Computed values

Zr4CuP (P4/mcc), (201) surface; r²SCAN; work function 3.53 eV
La4InSb2 (I-42d); r2SCAN+rVV10; width of the hyperbolic range of photon energy 0.00 eV; chroma C* 4; lightness L* 70; redness a* -2; yellowness b* 4; least plasma energy over polarisations 1.43 eV
Sc3CO2 (Immm), (105) surface; r²SCAN; work function 2.01 eV
Ag2MgGeO4 (I-4); HSE; calculated least direct gap 2.18 eV
LiPrIn2 (Fm-3m); Meep, on r2SCAN+rVV10; contrast of the mask's dense lines 94.8 %; mask's difference in best focus between two pitches 14.4 nm
L12 PtCu3; r2SCAN, from the Fermi surface; mean plasma frequency 6.76 eV
CsCd4As3 (P4/mmm); HSE; volume 28.4 Å³ per atom [measured: volume = 27.29 Å³/atom (200 K, diffraction)]
Th5C (R-3m); r²SCAN; plasma energy in r2SCAN 4.78 eV; resistivity at 300 K of a square wire 8 nm wide in r2SCAN 44.4 μΩ cm; phonon-limited resistivity at 77 K by Ziman's formula in r2SCAN 8.10 μΩ cm; Drude lifetime of the electrons at 300 K in r2SCAN 5.5 fs; rise of the phonon-limited resistivity with temperature at 300 K 0.352 % per K; ratio of the highest to the lowest resistivity by direction in r2SCAN 1.46
keatite (SiO2); r²SCAN; net moment 0.00 μB per atom
Sr6ScGa(BO3)6 (R-3); r²SCAN; density 4.33 g/cm³; energy above competing phases -11 meV/atom; cohesive energy 6.35 eV/atom
MgIrO4 (P2/c); r²SCAN; bulk modulus 152 GPa
LuZrN2 (R-3m); Ziman's formula (on r2SCAN's electron-phonon coupling, with PBEsol's spin-orbit correction); rise of the phonon-limited resistivity with temperature at 300 K in r2SCAN, with any correction for spin-orbit coupling 0.458 % per K
AlB2-type TiB2; r²SCAN; width of the hyperbolic range of photon energy 0.00 eV; chroma C* 5; lightness L* 79; redness a* 0.00; yellowness b* 4.7; least plasma energy over polarisations 3.55 eV
A15 Nb3Al (Pm-3n), (321) surface; r²SCAN; work function 3.77 eV
InGeSe (R-3m); AMSET without the carriers' screening of phonons (r2SCAN's bands fitted to HSE06's, with spin-orbit coupling); Seebeck coefficient with 10¹⁹ holes per cm³ at 600 K by AMSET 289 μV/K; rate at which polar phonons scatter holes in the pure crystal at 600 K 56.2 per ps; share of polar phonons in the pure crystal's scattering of holes at 600 K 87 %; conductivity with 10¹⁹ holes per cm³ at 600 K by AMSET 111 S/cm
Cs2Li3GaO4 (Ibam); r²SCAN (remark: without LO-TO splitting); top optical phonon 635 cm⁻¹
Ga2BiAs (P-4m2); r2SCAN+rVV10; width of the hyperbolic range of photon energy 0.00 eV; chroma C* 0.0; lightness L* 69; redness a* 0.00; yellowness b* -0.4; share of sunlight that a flat surface absorbs 58 %
Cd4BeS5 (I-4); derived from AMSET without the carriers' screening of phonons (r2SCAN's bands fitted to HSE06's, with spin-orbit coupling), and from the phonons' Boltzmann equation (r2SCAN+rVV10); peak figure of merit with holes at 900 K for the lattice scaled from 300 K 0.544
MnNi2 (Cmmm); r²SCAN; shear modulus 86 GPa; Young's modulus 222 GPa
ordered CdTe0.25Se0.75 (Pmm2); full matrix elements in PBEsol, on HSE06's bands; electron mobility from full matrix elements 1100 cm²/(V s)
CsErZnTe3 (Cmcm); r2SCAN+rVV10; energy of formation -1.30 eV per atom
SnSi2S6 (C2/c); AMSET without the carriers' screening of phonons (r2SCAN's bands fitted to HSE06's, with spin-orbit coupling); share of polar phonons in the pure crystal's scattering of holes at 600 K 97 %; ratio of the best axis's peak power factor with holes at 600 K by AMSET to the worst axis's at that doping 4.4; peak power factor with holes at 600 K by AMSET along the best axis 4.5 μW/(cm K²); conductivity with 10¹⁹ holes per cm³ at 600 K by AMSET 3 S/cm; mobility with 10¹⁹ holes per cm³ at 600 K by AMSET 2 cm²/(V s)
Ba5Bi2O2 (P4/mmm), (112) surface; r²SCAN; ionization potential 3.01 eV
Ti2Re (P-3m1), (01-12) surface; r²SCAN; work function 3.97 eV